PBEsol predicts that Mn3Si (Fm-3m) (-3.6% uniaxial strain along [001], other dimensions held) has a mean nearest-neighbour distance of 2.381 Å, a smallest first-neighbour distance of silicon of 2.381 Å and a distance from Si to its farthest first-shell neighbor of 2.381 Å. SCAN+rVV10 gives AuPd₃ (Pmm2, orthorhombic) a computed band gap of 0.00 eV. PBEsol gives MnTa₂ (P2₁/m, monoclinic) a K0 of 226 GPa. rVV10 gives Fe₃OPd (Pm-3m, cubic) (at the lattice parameters of Fe₃PdN) an electronic DOS in a window of about ±0.2 eV centered on the Fermi energy of 0.886 states/eV per atom, a near-EF spin polarization of -81.81 % and a highest spin moment of any atom of 2.559 Bohr magnetons. PET-OMat-S (machine-learned potential) gives MnP-type PtGe (Pnma) (+1.5% biaxial strain in the (001) plane) a cell volume per atom of 17.0 Å3/atom. Measurements on unstrained PtGe (Pnma) find a volume of 16.14 Å³/atom (diffraction). rigid-ion Morse (force field) predicts that Al₄O₈Ti (C2/m, monoclinic) has a K0 of 192 GPa. r2SCAN gives Ba₂Cd₃Ge₄Mg (C222, orthorhombic) ((001) biaxial strain, ε = +0.5%) a distance from Mg to its farthest first-shell neighbor of 2.771 Å and an εzz (z normal to the (001) plane) of -0.404 %. PBEsol predicts that Au₂In₆Pd₃Pt (Immm, orthorhombic) has an electronic DOS in a window of about ±0.4 eV centered on the Fermi energy of 0.290 states/eV per atom, an ω_max(Γ) of the simulation cell of 158.9 cm⁻¹ and a mixing energy relative to PdPtIn₂ and PdAuIn₂ in the Fm-3m structure of -5.393 meV per atom. PET-MAD-S 1.6 (machine-learned potential) gives CaGeZn (P6₃/mmc, hexagonal) a lowest q = 0 optical phonon frequency ν_opt (minus sign if imaginary) of 54.11 cm⁻¹. OFR2 predicts that CGe (R-3m, rhombohedral) (biaxially strained by +3% in the (10-10) plane, cell otherwise fixed) has a computed min. direct gap of 1.363 eV. r2SCAN gives BiO₄Sc (C2/c, monoclinic) a computed band gap of 1.30 eV. rev-vdW-DF2 gives GeTaTi (I4/mmm, tetragonal) a cell volume per atom of 17.2 Å3/atom. HSE06 gives AgNaTe (P4/nmm, tetragonal) a computed min. direct gap of 1.227 eV. r2SCAN gives BaBiBrCa (R-3m, rhombohedral) an E_form of -1.71 eV/atom. SCAN predicts that AsB₃N₂ (I-4m2, tetragonal) (+0.75% [110] uniaxial strain) has a cell volume per atom of 8.2 Å3/atom. vdW-DF-C09 gives cubic BaSi₂ a lowest q = 0 optical phonon frequency ν_opt (minus sign if imaginary) of 56.70 cm⁻¹.